DFT results

PBEsol predicts that tetragonal YInAlN3 (yttrium indium aluminum nitride) (space group I4mm) (pressure: 7.5 GPa) has a cell volume per atom of 11.6 Å³/atom.
r2SCAN predicts that beta-Fe2PO5 (pressure: 10 GPa) has a cell volume per atom of 10.6 Å³/atom. Experimentally, Fe2PO5 (I41/amd) at ambient pressure has a volume of 11.08 Å³/atom (293 K, diffraction).